First-principles data

We ran a learned potential, on a structure that the potential relaxed and DFT didn't on CaCu8Ho8Pb7 (Fmm2) and found that its volume by a learned potential, on a structure that it relaxed and DFT didn't is 22.18 Å³ per atom, its formation energy by a learned potential, on a structure that it relaxed and DFT didn't is -0.332 eV per atom and its energy above rivals by a learned potential, on a structure that it relaxed and DFT didn't is 157 meV per atom.
We ran a learned potential, on a structure that the potential relaxed and DFT didn't on NaSr22BiZr4O32 (Amm2) and found that its volume by a learned potential, on a structure that it relaxed and DFT didn't is 17.08 Å³ per atom, its formation energy by a learned potential, on a structure that it relaxed and DFT didn't is -3.133 eV per atom and its energy above rivals by a learned potential, on a structure that it relaxed and DFT didn't is 39 meV per atom.
When AsNi (F-43m) is calculated with a learned potential, on a structure that the potential relaxed and DFT didn't, the volume by a learned potential, on a structure that it relaxed and DFT didn't is 18.08 Å³ per atom, the formation energy by a learned potential, on a structure that it relaxed and DFT didn't is 0.103 eV per atom and the energy above rivals by a learned potential, on a structure that it relaxed and DFT didn't is 452 meV per atom. Experiment gives AsNi (P63/mmc) a volume of 14.07 Å³/atom (diffraction). Experiment gives AsNi (hexagonal, P63/mmc) a formation enthalpy of -72 kJ/mol (298 K).
When Li9Ru18Sc26 (Cm) is calculated with a learned potential, on a structure that the potential relaxed and DFT didn't, the volume by a learned potential, on a structure that it relaxed and DFT didn't is 18.42 Å³ per atom, the formation energy by a learned potential, on a structure that it relaxed and DFT didn't is -0.376 eV per atom and the energy above rivals by a learned potential, on a structure that it relaxed and DFT didn't is 70 meV per atom.